Calculated properties

Calculations on Hf₂Al₂O₇ in C2/m with DD-r2SCANH yield a computed band gap of 6.7 eV. Calculations on Cu₂AgPS₄ in Pmn2₁ (uniaxial [010] strain of +2.4%, laterally clamped) with PBEsol yield a computed band gap of 1.0 eV. With PBEsol, we obtain for RhPdMnHf in F4̄3m a computed band gap of 0.0 eV. In the lab, SrS2 (C2/c) shows a band gap of 2.47 eV (nanostructure, diffuse reflectance). With TASK, we obtain for SrS₂ in Immm a computed band gap of 1.4 eV. With DD-r2SCANH, we obtain for Rb₃ClBr₂ in P3̄m1 a computed band gap of 7.7 eV. Calculations on CoFe₂Ge in P4/mmm (at the lattice parameters of Fe₂SiGe) with r2SCAN yield a computed band gap of 0.0 eV. With PBEsol, we obtain for magnetite (Fe₃O₄) a computed band gap of 0.0 eV. Calculations on Sc2OSeF2 in R-3m (on the lattice of Lu2OSeF2) with HSE06 yield a computed band gap of 2.4 eV. Calculations on Sn₉Si in I4̄ with HSE06 yield a computed band gap of 0.0 eV. With DD-PBE0, we obtain for ZnCu₂Cl₄ in I4̄2m a computed band gap of 4.2 eV. With r2SCAN, we obtain for ZnFeY₂C in P4/mmm (uniaxial [110] strain of +3.6%, laterally clamped) a computed band gap of 0.0 eV. Calculations on ScCu2Ga4 in R-3m (on the lattice of ScIr2Ga4) with HSE06 yield a computed band gap of 0.0 eV.